How well do first-principles methods describe LiPt7 (Fm-3m)?

Volume
- experiment: 14.41 Å³/atom (diffraction)
- calculated, RPBE: 15.41 Å³/atom
- calculated, PBEsol: 14.55 Å³/atom
- calculated, LDA: 14.27 Å³/atom
- calculated, PET-OMat-S (machine-learned potential): 15.11 Å³/atom
- calculated, PBE: 15.13 Å³/atom
- calculated, GFN1-xTB (tight binding): 15.63 Å³/atom
- calculated, PET-OMAD-S (machine-learned potential): 14.54 Å³/atom
- calculated, AM05: 14.44 Å³/atom
- calculated, MACE-MPA-0 (machine-learned potential): 15.1 Å³/atom
- calculated, r²SCAN: 14.8 Å³/atom
- calculated, r2SCAN+SOC: 14.8 Å³/atom

Lattice constant a
- experiment: 7.725 Å (diffraction)
- calculated, PBE: 7.848 Å
- calculated, PBEsol: 7.748 Å
- calculated, r²SCAN: 7.8 Å
- calculated, LDA: 7.701 Å